Q: What does optPBE-vdW give for Ti2Se (space group P63/mmc)?
A: The volume per atom is 17.9 Å3/atom.
In experiments on Ti2Se (Pnnm), the volume is 16.46 Å³/atom (diffraction).

Task: estimate the MACE-MPA-0+D3(BJ) (machine-learned potential) result for PdLa4O7 (space group C2/m, no. 12) (ε_[100] = -1.5%, uniaxial).
Answer: volume per atom 15.4 Å3/atom
In experiments on unstrained PdLa4O7 (C2/m), the volume is 15.51 Å³/atom (diffraction).

Task: estimate the PET-OMAD-S (machine-learned potential) result for Ta5Sc (space group P-62m, no. 189) (at 1 GPa).
Answer: volume per atom 18.4 Å3/atom

Q: What does LDA give for body-centered cubic V?
A: The volume per atom is 12.5 Å3/atom.
When V (Im-3m) is measured, the volume is 13.85 Å³/atom (300 K, diffraction).